| crystal | symmetry | case | theory | calculated energy gap [eV] | measured |
|---|---|---|---|---|---|
| NiSi | #59 | shear strain of +2.25% between the [001] and [010] directions | MS-B86bl | 0.0 | unstrained NiSi (Pnma): band gap 0 eV (a metal, no gap) |
| Ba2LaTaO6 | C2/m | - | r2SCAN meta-GGA | 4.1 | - |
| GaCuRhTi | #216 | -1.2% equibiaxial strain in (111) | HSE06 hybrid DFT | 0.0 | - |
| SnZnAg2S4 | #121 | +1% equibiaxial strain in (001) | CAM-B3LYP | 4.0 | - |
| Ga6CuLa | #123 | - | HSE06 hybrid DFT | 0.0 | - |
| Zn5CdS4Se2 | #156 | shear strain of +2.25% between the [0001] and [11-20] directions | HSE06 hybrid DFT | 2.5 | - |
| 1T-PtS2 | - | +3% equibiaxial strain in (10-10) | r2SCAN+D3(BJ) | 0.7 | unstrained PtS2 (P-3m1): band gap 0.95 eV (layer-type structure) |
| Pb2SrO2I2 | #12 | +2% equibiaxial strain in (001) | HSE06 hybrid DFT | 3.3 | - |
| Sc2SSe2 | Immm | -1.5% biaxial strain in the (001) plane | r2SCAN0 | 2.0 | - |
| ScAl3N4 | P3m1 | - | DFT (PBEsol) | 3.0 | - |
| CaCl2 | #136 | - | HSE06 hybrid DFT | 6.8 | CaCl2 (Pnnm): band gap 10.5 eV (single crystal, XPS and quantum yield) |
| YAuZnIn | F-43m | on the lattice of ScAuZnIn | SCAN+rVV10 | 0.0 | - |
| CdBr2 | #156 | - | HSE06+D3(BJ) | 4.1 | CdBr2 (R-3m): band gap 4.47 eV |
| PbSr2 | #225 | - | DD-RSH-CAM | 0.8 | - |
| AlCu2Sc3 | #123 | - | HSE06 hybrid DFT | 0.0 | - |
| monoclinic BiVO4 | #15 | - | HSE06 hybrid DFT | 3.4 | - |
| HfZrN2O | I4mm | at 9 GPa | HSE06 hybrid DFT | 2.9 | - |
| Cs4H4TeSSe2 | #8 | - | DFT-LDA | 2.4 | - |
| CuPd2Fe | #123 | +1.5% axial strain along [001] at fixed cross-section | HSE06 hybrid DFT | 0.0 | - |
| Cs2AsCl5 | #107 | - | TPSS | 3.4 | - |
| MgSrS2O8 | #148 | +3% equibiaxial strain in (0001) | HSE06 hybrid DFT | 7.8 | - |
| chalcopyrite BeSiN2 | #122 | -1.5% equibiaxial strain in (100) | optB86b-vdW | 3.5 | - |
| Pt3Nb | #123 | lattice fixed to that of MoPt3 | AM05 | 0.0 | - |
| Cd5MgS6 | #8 | - | HSE06 hybrid DFT | 2.4 | - |
| ZrKRbF6 | #149 | - | SCAN | 7.7 | - |
| PdRuSi | #216 | - | r2SCAN+rVV10 | 0.0 | - |
| Ge3Sn2C3 | Fmm2 | - | HSE12+SOC | 0.7 | - |
| In3SbS2 | #69 | - | HISS+SOC | 0.0 | - |
| ScTeH | #187 | - | PBE0 | 1.8 | - |
| Si2GeAl | Cm | - | HSE06 hybrid DFT | 0.0 | - |
| ZnIr2V | #123 | +1% equibiaxial strain in (001) | vdW-DF-C09 | 0.0 | - |
| In2O3 | #114 | - | M06-SX | 2.6 | In2O3 (bixbyite, Ia-3): band gap 2.9 eV |